Computed values

CsSnSb (P3m1) was studied in DFT (r2SCAN), where its cell volume per atom equals 41.7 A^3/atom.
Within DFT (r2SCAN), cubic CoRuGa2 (Fm-3m, no. 225) is found to have a cell volume per atom of 12.7 A^3/atom.
Within DFT (r2SCAN), trigonal Zr2N2Te (P-3m1, no. 164) is found to have a cell volume per atom of 16.8 A^3/atom.
Within DFT (r2SCAN), CrVO4-type indium phosphate is found to have a cell volume per atom of 12.1 A^3/atom. In experiments on it, the volume is 11.75 Å³/atom (diffraction).
Ba16Ga8TaNb7O48 (I4mm) was studied in DFT (r2SCAN), where its cell volume per atom equals 13.2 A^3/atom.
monoclinic Ag3PSe4 (C2, no. 5) was studied in r²SCAN+rVV10, where its cell volume per atom equals 23.6 A^3/atom.
Within DFT (r2SCAN), pyrite-type MgSe2 is found to have a cell volume per atom of 22.6 A^3/atom.
orthorhombic nitrogen trifluoride (Pnma, no. 62) was studied in HSE06+D3, where its cell volume per atom equals 16.5 A^3/atom.
tetragonal ScTaCN (P4/mmm, no. 123) was studied in DFT (r2SCAN), where its cell volume per atom equals 11.1 A^3/atom.
Within DFT (r2SCAN), K2NaTlZn6O8 (P21) is found to have a cell volume per atom of 14.8 A^3/atom.
tetragonal Pd8Ge (I4/mmm, no. 139) was studied in DFT (r2SCAN), where its cell volume per atom equals 14.8 A^3/atom.
Within DFT (r2SCAN), orthorhombic KCo4Te4 (Amm2, no. 38) is found to have a cell volume per atom of 28.0 A^3/atom.
Within DFT (r2SCAN), rhombohedral LuV(BO3)2 (R-3, no. 148) is found to have a cell volume per atom of 10.1 A^3/atom.
Ni3Ga2Ge (P6/mmm) was studied in DFT (r2SCAN), where its cell volume per atom equals 13.9 A^3/atom.
Within DFT (r2SCAN), sternbergite (AgFe2S3) is found to have a cell volume per atom of 20.6 A^3/atom. Measurements on it find a volume of 20.36 Å³/atom (diffraction).
Within DFT (r2SCAN), Sr2NiZn2As3 (P63/mmc) is found to have a cell volume per atom of 22.0 A^3/atom.
Within DFT (r2SCAN), rhombohedral InTaO3 (R-3, no. 148) is found to have a cell volume per atom of 17.6 A^3/atom.
Within DFT (r2SCAN), Mg2HfZr3N6 (C2) is found to have a cell volume per atom of 11.5 A^3/atom.
tetragonal CsRbMgGeTe4 (I-4, no. 82) was studied in r²SCAN+rVV10, where its cell volume per atom equals 39.2 A^3/atom.
Within revTPSS, orthorhombic Pt2ZnGa2Ge (Pnma, no. 62) is found to have a cell volume per atom of 17.2 A^3/atom.
Within DFT (r2SCAN), Al6O3(PO4)4 (C2) is found to have a cell volume per atom of 12.8 A^3/atom.
BiAsO3 (P-1) was studied in r²SCAN+D4, where its cell volume per atom equals 15.4 A^3/atom.
orthorhombic CoAl4 (Cmmm, no. 65) was studied in DFT (r2SCAN), where its cell volume per atom equals 14.9 A^3/atom.
Within r²SCAN+D4, monoclinic WO2(SeO3) (P2_1/c, no. 14) is found to have a cell volume per atom of 13.8 A^3/atom.